Ru2PtIn (No. 139)
functional: r²SCAN
average volume per atom: 15 Å3/atom

Ta3In (Pm-3n)
functional: PET-OMAD-S (machine-learned potential)
bulk elastic modulus: 174 GPa

CaBi2HfO6 (No. 146)
functional: G0W0+BSE
E_b (lowest direct exciton): 0.408 eV
optical gap (lowest bright exciton): 4.232 eV
index of refraction n at a wavelength of 589 nm accounting for electron-hole attraction: 2.401

AgInSiS4 (No. 82)
functional: PET-OMat-S (machine-learned potential)
enthalpy of formation: -0.5 eV/atom

ZrCu2Si2 (Fmmm)
functional: r²SCAN
DOS within ~0.4 eV of E_F: 0.234 states/eV per atom

Ga2GeSe (No. 122)
functional: MS-PBEl
enthalpy of formation: -0.2 eV/atom

β-CoAl, (111) biaxial strain, ε = +1%
functional: HSE06
DOS within ~0.2 eV of E_F: 0.204 states/eV per atom
mean Fermi speed: 3.511 10⁵ m/s
total energy per atom referenced to zero strain: 3.284 meV/atom
mean in-plane stress σ_∥ (positive = tensile): 4.654 GPa

delafossite ScCuO2 (R-3m), -2.4% uniaxial strain along [1-100]
functional: rVV10
total energy per atom referenced to zero strain: 4.390 meV/atom
uniaxial stress σ (positive in tension): -4.191 GPa

Ir6Ge2Si (No. 174)
functional: MACE-MPA-0 (machine-learned potential)
enthalpy of formation: -0.1 eV/atom

ZnCN2 (No. 122), at p = 4 GPa
functional: HSE06
unit cell dimension a: 8.583 Å
c: 5.460 Å
D_calc: 3.481 g/cm^3
average nearest-neighbor distance: 1.402 Å
minimum distance from Zn to its nearest neighbors: 1.960 Å
d_max from Zn to its first coordination shell: 2.015 Å
experiment: ZnCN2 (I-42d) at ambient pressure: a = 8.805, c = 5.433 Å (single crystal, 293 K, single-crystal X-ray diffraction)

Be2SnGeP4 (No. 82), same cell size and shape as Be2SnSiP4
functional: r²SCAN
calculated direct band gap: 1.408 eV

Cd3Zn2Se2Te3 (No. 160)
functional: r²SCAN
enthalpy of formation: -0.6 eV/atom

NaIn2GaI4 (No. 10)
functional: PBEsol
lowest zone-center optical phonon frequency (negative if imaginary): 23.12 1/cm

In4P2AsSb (No. 156), at p = 1 GPa
functional: r²SCAN
relative volume change: -1.674 %

Ta2InC (R3m)
functional: PET-OMAD-S (machine-learned potential)
bulk elastic modulus: 173 GPa

Mg6SnAl (No. 123)
functional: HSE06
remark: doubtful: the k-mesh, or the interpolation on it, may be too coarse
DOS within ~0.2 eV of E_F: 0.353 states/eV per atom

Ga2BiSbO8 (Cmmm)
functional: HSE06
calculated band-gap energy: 1.8 eV

wurtzite SiGe, at p = 1 GPa
functional: WC
remark: without LO-TO splitting
highest-frequency Γ mode without LO–TO splitting: 412 1/cm
experiment: Si0.5Ge0.5 (diamond-type random alloy, Fd-3m): highest zone-centre phonon = 490 cm⁻¹ (film, 300 K, Raman scattering)

YLu3Sb2Te2 (Cm)
functional: PBEsol
average volume per atom: 27 Å3/atom

MgCdSSe (No. 123)
functional: PET-MAD-S 1.6 (machine-learned potential)
c44: 37.52 GPa
VRH Poisson's ratio: 0.273
v_L (polycrystal): 4.971 km/s
transverse sound velocity v_t of the polycrystalline aggregate: 2.778 km/s
θ_D from the mean sound velocity: 335.9 K

ZnGa2SiAs4 (No. 121), (100) biaxial strain, ε = -1%
functional: OFR2
total energy per atom referenced to zero strain: 2.026 meV/atom
mean in-plane stress σ_∥ (positive = tensile): -1.297 GPa

AgNO3 (No. 167)
functional: HSE06
calculated band-gap energy: 3.6 eV

Mg3CuAl3Ge2 (No. 189)
functional: revTPSS
DOS within ~0.2 eV of E_F: 0.303 states/eV per atom

YVS4 (No. 88)
functional: PBEsol
c44: 16.87 GPa

In2Ga2As3P (No. 160)
functional: PET-OMat-S (machine-learned potential)
highest phonon frequency at q = 0 for the cell used in the calculation: 348.7 1/cm
mixing energy relative to InGaP2 and InGaAs2 in the R-3m structure: 3.490 meV/atom

Ti2ZnGa3 (No. 166)
functional: HSE06
calculated band-gap energy: 0.0 eV

AlIn2N3 (Imm2)
functional: GW (G0W0 from r2SCAN)
calculated direct band gap: 1.503 eV

NiAuTe (No. 129)
functional: PBEsol
bulk elastic modulus: 113 GPa

Ir3Ge (I4/mcm)
functional: PET-MAD-S 1.6 (machine-learned potential)
average volume per atom: 14 Å3/atom

AgHS (No. 39)
functional: rVV10
remark: without LO-TO splitting
highest-frequency Γ mode without LO–TO splitting: 2409 1/cm

ZrSnBr8 (No. 3)
functional: r2SCAN+D3(BJ)-ATM
remark: doubtful
effective mass of electrons: 2.40 m₀

BaFeSO6 (No. 149)
functional: SevenNet-l3i5 (machine-learned potential)
Voigt–Reuss–Hill shear modulus: 33.60 GPa
Young's modulus (Voigt–Reuss–Hill average): 90.20 GPa
c11: 169.8 GPa
c12: 99.36 GPa
c13: 55.57 GPa
c33: 123.5 GPa